DyOCl (P4/nmm): calculated and measured properties

Formation energy
- calculated, DFT-r2SCAN: -3.467 eV/atom
- calculated, DFT-PBE: -3.091 eV/atom
- calculated, r²SCAN+rVV10: -3.556 eV/atom
- lab: -978 kJ/mol, or -3.38 eV/atom (formation enthalpy, 298 K)

Band gap
- calculated, DFT-HSE06: 5.14 eV
- calculated, DFT-PBEsol: 0.00 eV
- calculated, mTASK: 1.11 eV
- calculated, DFT-r2SCAN: 1.06 eV
- calculated, PBE0: 5.93 eV
- calculated, r²SCAN+SOC: 0.98 eV
- calculated, PBEsol+U: 3.59 eV
- lab: 5.72 eV (optical gap, tetragonal PbFCl-type, powder, diffuse reflectance spectroscopy)

Net moment
- calculated, mTASK: 1.667 μB/atom
- calculated, DFT-PBEsol: 1.667 μB/atom
- calculated, r²SCAN+SOC: 1.653 μB/atom
- calculated, DFT-r2SCAN: 1.667 μB/atom
- calculated, DFT-HSE06: 1.667 μB/atom
- calculated, PBE0: 1.667 μB/atom
- calculated, PBEsol+U: 1.667 μB/atom
- lab: 3.067 μB (saturation moment per atom, tetragonal PbFCl-type, single crystal, in a saturating field, along a, 2 K, magnetometry)

Lattice constant c
- calculated, DFT-PBEsol: 6.59 Å
- lab: 6.62 Å (powder)
- lab: 6.623 Å (295 K, powder X-ray diffraction)
- lab: 6.608 Å (neutron powder diffraction at 40 or 80 K)

Lattice constant a
- calculated, DFT-PBEsol: 3.861 Å
- lab: 3.911 Å (PbFCl type)
- lab: 3.913 Å (tetragonal PbFCl-type, powder X-ray diffraction)